First-principles data

Compound; Space group; Case; experiment; Theory; Remark; Result
C3IN; P21/m, no. 11; at the lattice parameters of C3BrN; -; r2SCAN+D3(BJ); -; mean electron effective mass 0.63 m_e
BaRuGa6; P4/mmm, no. 123; -; -; r2SCAN meta-GGA; -; formation energy -0.4 eV/atom
chlorothiazide form I (C7H6ClN3O4S2); -; -; volume 11.34 Å³/atom (130 K, diffraction); r2SCAN+D3(BJ)-ATM; doubtful: the cell isn't fully relaxed; volume 11 Å³/atom
LiSb3O4Br2; Amm2; -2% biaxial strain in the (100) plane; -; r2SCAN+D4+SOC; -; mean electron effective mass 0.53 m_e